Task: estimate the PBEsol result for Ba2YTaO6 (barium yttrium tantalate) [P4/mmm].
Answer: computed E_g 0.52 eV
In experiments on Ba2YTaO6 (Fm-3m), the band gap is 4.6 eV (powder, diffuse reflectance).

Q: What does MN12-SX give for Pb6S2SeTe3 [C2/m] (+0.75% biaxial strain in the (001) plane)?
A: The computed E_g is 1.34 eV.

Task: estimate the r²SCAN result for BaNiPb2 [Cmcm] (+1% uniaxial strain along [100]).
Answer: computed E_g 0.00 eV

Q: What does rSCAN give for Ca3MgGe6 [Pm]?
A: The computed E_g is 0.00 eV.

Task: estimate the HISS result for Cr4Co2CAs [P-3m1].
Answer: computed E_g 0.00 eV

Q: What does HSE06 give for Al4SnSiTe2 [I-4] (on the lattice of Al4SnSiSe2)?
A: The computed E_g is 1.26 eV.

Task: estimate the HSE06 result for FeAl [Pm-3m] (+1.6% biaxial strain in the (111) plane).
Answer: computed E_g 0.00 eV
Experiment gives unstrained FeAl (Pm-3m) a band gap of 0 eV (metallic, no gap).

Task: estimate the HSE06 result for Na3GaTe4 [I-42m].
Answer: computed E_g 0.00 eV

Q: What does r2SCAN0 give for CN6O [Pnma]?
A: The computed E_g is 5.83 eV.

Q: What does CAM-B3LYP give for Ga5AlB2N8 [P3m1]?
A: The computed E_g is 7.19 eV.

Task: estimate the GLLB-SC result for C8H12 [C2/c] (at 2 GPa).
Answer: computed E_g 9.07 eV

Q: What does GW (G₀W₀@r2SCAN) give for MgZnSeTe [R3m]?
A: The computed E_g is 1.96 eV.

Q: What does r²SCAN give for MnFe2Pt2Ni [P4/mmm] (remark: not the ground state)?
A: The computed E_g is 0.00 eV.

Q: What does HSE06 give for Ag5CoSn2 [R3m]?
A: The computed E_g is 0.00 eV.

Task: estimate the DD-r2SCANH result for COS [R3m] (at 4.5 GPa).
Answer: computed E_g 6.98 eV

Task: estimate the PBEsol+DMFT result for NbPd2 [Immm].
Answer: computed E_g 0.00 eV